## V4BiO10 (C2/m)
r²SCAN results
largest spin moment on one atom: 1.050 μB

## 6H-SiC (P63mc), -1% biaxial strain in the (0001) plane
MACE-MPA-0 (machine-learned potential) results
energy relative to the unstrained cell: 3.811 meV/atom
mean in-plane stress, positive in tension: -5.861 GPa

## hexagonal RuCuZn₄ (No. 191)
SevenNet-0 (machine-learned potential) results
bulk modulus: 115 GPa

## hexagonal HfV (No. 187)
DFT-LDA results
net magnetic moment: 0.5 μB/atom

## trigonal MgCdHgTe₃ (No. 156)
PBEsol+D3(BJ) results
elastic Debye temperature: 150.8 K

## trigonal AlBN₂ (No. 156), -2.4% biaxial strain in the (0001) plane, other dimensions held
GGA-PBEsol results
energy relative to the unstrained cell: 18.83 meV/atom
mean in-plane stress, positive in tension: -15.97 GPa

## ZnWO4 (P2/c), +1.5% uniaxial strain along [100]
GGA-PBEsol results
volume: 11 Å³/atom
lab value: unstrained ZnWO4 (P2/c): volume 11.03 Å³/atom (diffraction)

## tetragonal ordered Hf₀.₅Ti₀.₅V₂H₄ (No. 82), at 16 GPa
r²SCAN results
lattice constant a: 5.159 Å
lattice constant c: 7.581 Å
density: 7.212 g/cm³
mean distance to the nearest neighbour: 1.775 Å
shortest distance from Hf to its first shell of neighbours: 1.966 Å
longest distance from Hf to its first shell of neighbours: 1.984 Å

## rhombohedral LuCuPF (No. 160)
PET-MAD-S 1.6 (machine-learned potential) results
volume: 15 Å³/atom

## rhombohedral ordered In₀.₆Al₀.₄As₀.₄Sb₀.₆ (No. 160)
PET-OMAD-S (machine-learned potential) results
remark: without LO-TO splitting
highest zone-center phonon frequency: 339 cm-1

## trigonal BaSr₂O₃ (No. 164), P3m1 order with 33% unlike pairs
GGA-PBEsol results
volume: 18 Å³/atom

## rhombohedral ordered In₀.₅Ga₀.₅N (No. 166)
MACE-MPA-0 (machine-learned potential) results
formation energy: 0.1 eV/atom

## MnP-type PtGe (Pnma)
GGA-PBE results
lattice constant a: 5.830 Å
lattice constant b: 3.744 Å
lattice constant c: 6.185 Å
density: 13.17 g/cm³
mean distance to the nearest neighbour: 2.512 Å
shortest distance from Pt to its first shell of neighbours: 2.512 Å
lab value: a = 5.75, b = 3.72, c = 6.11 Å (powder, X-ray diffraction, on the paper's own axes)

## tetragonal ordered PbHf₀.₅Zr₀.₅O₃ (No. 99), -1% biaxial strain in the (100) plane
GGA-PBEsol results
remark: doubtful
hole mass (harmonic mean over directions): 0.545 m_e

## trigonal PtSiCSn (No. 156), on the lattice of PbSiCSn
rev-vdW-DF2 results
mean distance to the nearest neighbour: 2.142 Å
mean distance from the Pt site to its first shell of neighbours: 2.897 Å

## orthorhombic Ru₁₁Pt (No. 25), -0.75% uniaxial strain along [100]
GGA-PBE results
volume: 14 Å³/atom